Computed values

With HSE06, we obtain for RhPtNiGa (F-43m) (+0.75% biaxial strain in the (110) plane) a total magnetic moment per atom of 0.34 μB/atom.

With r2SCAN, we obtain for Ge$_2$Hf$_3$ (P4/mbm, no. 127) (-1.2% biaxial strain in the (001) plane) a strain perpendicular to the (001) plane of 0.969 %.

With AM05, we obtain for GaO$_4$Sb (P1, no. 1) a calculated band gap of 0.41 eV.

Calculations on CaO$_3$Zr (Amm2, no. 38) with WC yield an effective mass of electrons of 1.19 m₀.

With PBEsol+DMFT, we obtain for GaMn$_3$ (P6$_3$/mmc, no. 194) (at 4 GPa) (remark: not the ground state) a calculated band gap of 0.00 eV. In experiments on GaMn3 (tetragonal DO22, I4/mmm) at ambient pressure, the band gap is 0 eV (a metal, no gap).

Calculations on AlHf$_2$ (I4/mmm, no. 139) with OFR2 yield an average DOS within approximately ±0.2 eV of the Fermi level of 0.399 states/eV per atom and a mean Fermi velocity ⟨v$_F$⟩ of 5.620 10⁵ m/s.

Calculations on B$_{12}$Pu (Fm$\bar{3}$m, no. 225) (+2% uniaxial strain along [001]) with r2SCAN yield an average DOS within approximately ±0.4 eV of the Fermi level of 0.160 states/eV per atom, a spin polarisation of the electronic states near the Fermi level of 21.56 %, a maximum site-projected spin moment of 4.532 μ_B, a strain energy per atom of 4.040 meV per atom and a uniaxial stress (tension positive) of 8.265 GPa.

With mTASK, we obtain for Lu2SSe2 (Immm) (+1% uniaxial strain along [001]) an effective mass of electrons of 0.43 m₀.

With PET-OMat-S (machine-learned potential), we obtain for Co$_4$PtTi$_5$ (P4/mmm, no. 123) a ΔE$_f$ of -0.48 eV per atom.

With r2SCAN0+SOC, we obtain for K$_3$NaS$_2$Se$_2$Zr (Cmm2, no. 35) a calculated band gap of 4.34 eV.

With PBEsol, we obtain for C$_3$Mo$_2$Ta$_4$ (P3m1, no. 156) (remark: doubtful: the average over energy may be far from the value at the Fermi level itself, and can even change the other way) an average DOS within approximately ±0.2 eV of the Fermi level of 0.344 states/eV per atom.

With BLYP, we obtain for CuPdTi$_4$ (P4/mmm, no. 123) a V/N of 16.5 Å³ per atom.

With HSE12s, we obtain for Cu$_4$Pt$_3$ (R3m, no. 160) (+2% biaxial strain in the (0001) plane, other dimensions held) a calculated band gap of 0.00 eV.

Calculations on Ga$_2$Ni$_3$Sc (P6$_3$/mmc, no. 194) with PBEsol yield a ΔE$_f$ of -0.59 eV per atom.

With PBEsol, we obtain for Ag$_3$P$_{11}$ (Cm, no. 8) (-2% biaxial strain in the (100) plane) a V/N of 19.3 Å³ per atom. Measurements on unstrained Ag3P11 (Cm) find a volume of 20.31 Å³/atom (diffraction).

Calculations on Cu$_5$Lu (P6/mmm, no. 191) with PET-OMat-S (machine-learned potential) yield a bulk modulus B of 115 GPa.